Simulation summary

MoNbS$_4$ (P$\bar{6}$m2, No. 187)
functional: rVV10
calculated band gap: 0.00 eV

Na2S (P63/mmc)
functional: GW (G0W0@PBE)
calculated band gap: 3.11 eV

CuCd4As3 (P-6m2), at 1 GPa
functional: revPBE+D3
calculated band gap: 0.00 eV

rock-salt potassium chloride (Fm$\bar{3}$m, No. 225), (001) plane strained biaxially by -3.6%, remaining dimensions unchanged
functional: PBE0@PBE
calculated band gap: 7.35 eV
measured: unstrained KCl (rock-salt, Fm-3m): band gap = 8.5 eV (approximate)

WMoO6 (P4mm), -0.75% biaxial strain in the (001) plane
functional: HSE06@PBE
calculated band gap: 1.78 eV

TaNbP2 (Pc)
functional: HSEsol
calculated band gap: 0.00 eV

zinc hexafluorostannate (Pm, No. 6), biaxial ε$_∥$ = -1%, (100) plane
functional: revPBE+D3
calculated band gap: 1.63 eV

InSbSe$_2$Te, ultrathin sheet, at the lattice parameters of BiSbSe$_2$Te
functional: PW91
calculated band gap: 0.70 eV

NbNF (Cmmm, No. 65)
functional: DFT (r2SCAN)
calculated band gap: 0.00 eV

Sn$_6$Ge$_2$SSe$_5$Te$_2$ (Pm, No. 6)
functional: PBE0@PBE
calculated band gap: 1.83 eV

B3 magnesium sulfide
functional: DFT-PBE
calculated band gap: 3.49 eV

Ta$_4$Co$_7$Ge$_6$ (Im$\bar{3}$m, No. 229)
functional: DFT-PBE
calculated band gap: 0.00 eV

ordered Hg$_{0.5}$Zn$_{0.5}$Te (P$\bar{4}$m2, No. 115)
functional: r2SCAN+D3(BJ)
calculated band gap: 0.65 eV

In$_3$B$_5$C (Amm2, No. 38)
functional: revPBE
calculated band gap: 0.00 eV

barium titanium selenide (Pm, No. 6), at the lattice parameters of BaTiS$_3$
functional: DFT-PBE
calculated band gap: 0.00 eV
measured: unstrained BaTiSe3 (P31c): band gap = 0.2 eV (lowest absorption edge in polarised infrared transmission)

Sr$_2$Zr$_2$OSe$_5$ (Amm2, No. 38)
functional: DFT-PBE
calculated band gap: 0.38 eV